Calculated properties

Q: What does isotropic Eliashberg theory in r2SCAN give for Sc$_{3}$Bi$_{2}$Se [Fddd, #70]?
A: The superconducting temperature by isotropic Eliashberg theory is 0.0 K.

Task: estimate the isotropic Eliashberg theory in PBEsol result for spinel CuRh$_{2}$S$_{4}$ [Fd$\bar{3}$m, #227].
Answer: superconducting temperature by isotropic Eliashberg theory 3.3 K
Measurements on it find a superconducting temperature of 4.7 K (spinel).

Task: estimate the isotropic Eliashberg theory in r2SCAN result for NbPd$_{7}$ [C2/m, #12] (spin-orbit: if heavy).
Answer: superconducting temperature by isotropic Eliashberg theory 0.0 K

Task: estimate the isotropic Eliashberg theory in r2SCAN result for Sc$_{6}$Se$_{2}$S [P2$_{1}$/c, #14].
Answer: superconducting temperature by isotropic Eliashberg theory 0.0 K

Q: What does isotropic Eliashberg theory in r2SCAN give for Na$_{7}$Tl [Fm$\bar{3}$m, #225]?
A: The superconducting temperature by isotropic Eliashberg theory is 0.0 K.

Q: What does isotropic Eliashberg theory in r2SCAN give for Mo3B2 [P4/mbm]?
A: The superconducting temperature by isotropic Eliashberg theory is 6.8 K.

Task: estimate the isotropic Eliashberg theory in r2SCAN result for Ti5ON4 [Immm].
Answer: superconducting temperature by isotropic Eliashberg theory 24.1 K

Q: What does isotropic Eliashberg theory in PBEsol give for ZrTi$_{3}$N$_{4}$ [Cmmm, #65]?
A: The superconducting temperature by isotropic Eliashberg theory is 10.0 K.

Q: What does isotropic Eliashberg theory in PBEsol give for NbSiAs [P4/nmm, #129]?
A: The superconducting temperature by isotropic Eliashberg theory is 0.0 K.
Experimentally, NbSiAs (P4/nmm) has a superconducting temperature of 8.2 K.

Q: What does isotropic Eliashberg theory in r2SCAN give for Ti$_{8}$ON$_{3}$ [P2/m, #10] (spin-orbit: if heavy)?
A: The superconducting temperature by isotropic Eliashberg theory is 0.0 K.

Task: estimate the isotropic Eliashberg theory in PBEsol result for Ba3Sn2N2 [P21/m].
Answer: superconducting temperature by isotropic Eliashberg theory 0.1 K

Task: estimate the isotropic Eliashberg theory in r2SCAN result for YCoSi$_{2}$ [Cmcm, #63].
Answer: superconducting temperature by isotropic Eliashberg theory 1.1 K

Task: estimate the isotropic Eliashberg theory in r2SCAN result for ScZr$_{5}$N$_{6}$ [C2/m, #12].
Answer: superconducting temperature by isotropic Eliashberg theory 7.4 K

Task: estimate the isotropic Eliashberg theory in r2SCAN result for Ti$_{2}$CN [R$\bar{3}$m, #166] (spin-orbit: if heavy).
Answer: superconducting temperature by isotropic Eliashberg theory 2.0 K

Task: estimate the isotropic Eliashberg theory in PBEsol result for La$_{3}$OsSi$_{2}$ [Pnma, #62].
Answer: superconducting temperature by isotropic Eliashberg theory 7.6 K

Q: What does isotropic Eliashberg theory in r2SCAN give for YMgIn [P6$_{3}$/mmc, #194]?
A: The superconducting temperature by isotropic Eliashberg theory is 0.0 K.